Calculated properties

At the r2SCAN+D3(BJ) level, C₂₈H₂₂O₂S₄ [P2₁/c, monoclinic] (under 1 GPa) (remark: doubtful: two programs disagree under rVV10) shows a mean electron effective mass of 2.29 m_e.

At the DD-PBE0 level, C₅FeO₅ [C2/c, monoclinic] shows a calculated band gap of 6.87 eV.

When Sn2Ag2Sr (I4/mmm) is measured, the volume is 25.58 Å³/atom (diffraction). At the PET-MAD-S 1.6 (machine-learned potential) level, Sn₂Ag₂Sr [P4/nmm, tetragonal] shows a volume of 25.6 Å³/atom.

According to GGA-PBEsol, AlInNa₂Se₄ [I4̄, tetragonal] has a volume of 27.8 Å³/atom.

According to HSE, SnGd₂LaO [P4/mmm, tetragonal] (remark: not the ground state) has a volume of 23.9 Å³/atom.

At the PET-OMat-S+D3(BJ) (machine-learned potential) level, Cd₇S₂Se₂Te₃ [R3m, rhombohedral] shows a shear modulus (Hill average) of 13.30 GPa, a Young's modulus (Hill average) of 36.43 GPa, an elastic constant C11 of 68.52 GPa, an elastic constant C12 of 35.85 GPa, an elastic constant C13 of 33.43 GPa and an elastic constant C33 of 75.19 GPa.

According to r2SCAN0, Sn2BiSbTe5 [Cmc21] has a calculated smallest direct gap of 1.242 eV.

At the HISS level, HfAl₂MnO₆ [R3, rhombohedral] (remark: not the ground state) shows a mean electron effective mass of 0.60 m_e.

According to SevenNet-0 (machine-learned potential), SnGaIrCa [Cmc2₁, orthorhombic] has a lowest optical phonon at the zone centre (negative if imaginary) of 60.08 cm⁻¹.

At the GGA-PBEsol level, La₂RbCsO₄ [P6̄m2, hexagonal] shows a shear modulus (Hill average) of 31.92 GPa, a Young's modulus (Hill average) of 83.34 GPa, an elastic constant C11 of 154.6 GPa, an elastic constant C12 of 59.10 GPa and an elastic constant C13 of 32.26 GPa.

According to r²SCAN, InAl4As4Sb [I-4m2] (at 2 GPa) has a lattice constant a of 4.106 Å, a lattice constant c of 29.04 Å, a density of 4.370 g/cm³, a mean distance to the nearest neighbour of 2.486 Å, a shortest distance from In to its first shell of neighbours of 2.598 Å and a longest distance from In to its first shell of neighbours of 2.598 Å.

According to AM05, Mg6Ag2Ga [P-3m1] (remark: doubtful: it includes the strain energy of another functional's geometry) has a formation energy of -0.12 eV/atom.

According to r²SCAN, ReCrV₈ [C2/m, monoclinic] has a density of states within about 0.2 eV of the Fermi level of 1.239 states/eV per atom.

At the HSE06+BSE level, AuScLu₂O₆ [P1̄, triclinic] (remark: doubtful) shows a binding energy of the lowest direct exciton of 1.401 eV.

At the SevenNet-0 (machine-learned potential) level, Co₂RuMgC [P4/mmm, tetragonal] ((001) in-plane biaxial strain of +3%, no out-of-plane cell relaxation) shows an energy relative to the unstrained cell of 21.37 meV/atom and a mean in-plane stress, positive in tension of 8.836 GPa.

According to DD-RSH-CAM, PbLa2O4 [Fd-3m] has a calculated band gap of 4.51 eV.

At the SevenNet-l3i5 (machine-learned potential) level, Cu₄Ti₃Nb₂ [P3̄m1, trigonal] (at the lattice parameters of Nb₂Ti₃Mo₄) shows an elastic constant C44 of 21.13 GPa, a Poisson's ratio (Hill average) of 0.387, a longitudinal speed of sound in a polycrystal of 4.210 km/s, a transverse speed of sound in a polycrystal of 1.808 km/s and an elastic Debye temperature of 238.0 K.

According to r²SCAN, MoZr₂Mg [P4/mmm, tetragonal] (+0.75% [001] uniaxial strain) has a mean transverse strain of -0.182 %.

According to GGA-PBEsol, GaScGd [I4/mmm, tetragonal] (at the lattice parameters of GdScSi) has a mean distance to the nearest neighbour of 2.914 Å and a mean distance from the Ga site to its 9 nearest neighbours of 2.962 Å.

According to GGA-PBEsol, ScWNi [Imma] has a volume of 15.7 Å³/atom.

At the MACE-MPA-0 (machine-learned potential) level, Zr₅N₄ [I4/m, tetragonal] shows a bulk modulus of 197 GPa.

According to r²SCAN, AuAlSiSe4 [I-4] has a mean electron effective mass of 0.19 m_e.

At the WC level, NbSc₂B₆ [P6/mmm, hexagonal] (strained +5.4% in shear between [112̄0] and [11̄00]) shows a calculated band gap of 0.00 eV.

At the mBEEF level, Be₂F₃I [Cm, monoclinic] shows a calculated smallest direct gap of 5.596 eV.

According to GGA-PBEsol, BeRb₄AsP [Cm, monoclinic] has a shear modulus (Hill average) of 7.41 GPa, a Young's modulus (Hill average) of 19.28 GPa, a highest zone-centre vibration of the computed cell of 814.0 cm⁻¹, an energy relative to the R3m order of -0.562 meV/atom, a Poisson's ratio (Hill average) of 0.300 and a longitudinal speed of sound in a polycrystal of 2.943 km/s.

According to r²SCAN, Pt₃Mo [Pmmn, orthorhombic] has an elastic Debye temperature of 319.1 K.

When BaO (phase not stated) at ambient pressure is measured, the electron mass is 0.86 m_e (500 to 700 K, polaron, Hall mobility). At the r²SCAN level, B8 BaO (under 8 GPa) shows a mean electron effective mass of 0.51 m_e.

Experimentally, C20H20F6O4PS12 (P-1) has a volume of 12.20 Å³/atom (293 K, diffraction). At the r2SCAN+D3(BJ) level, C₂₀H₂₀F₆O₄PS₁₂ [P1̄, triclinic] shows a volume of 11.7 Å³/atom.

At the r²SCAN level, IrMo [Pnma, orthorhombic] shows a density of states within about 0.4 eV of the Fermi level of 0.753 states/eV per atom.

At the DD-r2SCANH level, LiKCsSb [P2₁/m, monoclinic] shows a calculated band gap of 2.17 eV.

At the r²SCAN level, W₃TaC₂N₂ [Cm, monoclinic] shows a formation energy of -0.55 eV/atom.

At the DFT-LDA level, Hf₃SSe₃Te₂ [Cm, monoclinic] shows a density of states within about 0.2 eV of the Fermi level of 0.096 states/eV per atom.